When Ga4Pb3MgO10 [No. 1] is calculated with r²SCAN (remark: doubtful), the reciprocal of the direction-averaged inverse hole effective mass is 2.298 m_e. When MoAlO4 [Cmmm] (on the lattice of MoInO4) is calculated with HSE, the theoretical energy band gap is 1.98 eV. When Sc2Te3 [Immm] is calculated with r²SCAN, the mean atomic volume is 30.8 Å^3/atom. In experiments on Sc2Te3 (Fddd), the volume is 29.41 Å³/atom (298 K, diffraction). We ran GGA-PBEsol on RuFe2Nb9 [No. 12] (+1% biaxial strain in the (001) plane) and found that its softest optical mode frequency at q = 0 (negative if unstable) is 103.8 1/cm.